Computed values

Q: What does SevenNet-0 (machine-learned potential) give for YCo3B2 (space group P6/mmm)?
A: The atomic volume is 11 Å3/atom.
In the lab, it shows a volume of 11.11 Å³/atom (diffraction).

Q: What does HISS give for monoclinic SrRuO<sub>4</sub>F (space group C2/m, no. 12)?
A: The atomic volume is 19 Å3/atom.

Task: estimate the optB86b-vdW result for LuVO4 (space group Cmcm).
Answer: theoretical minimum direct band gap 3.231 eV
Measurements on LuVO4 (I41/amd) find a band gap of 3.8 eV (single crystal).

Task: estimate the rVV10 result for tetragonal VWO<sub>5</sub> (space group P4/n, no. 85).
Answer: stiffness matrix element C44 27.59 GPa, highest Γ-point phonon frequency of the simulation cell 953.2 cm^-1, largest atomic spin magnetic moment 0.686 Bohr magnetons and isotropic Poisson ratio (VRH) 0.136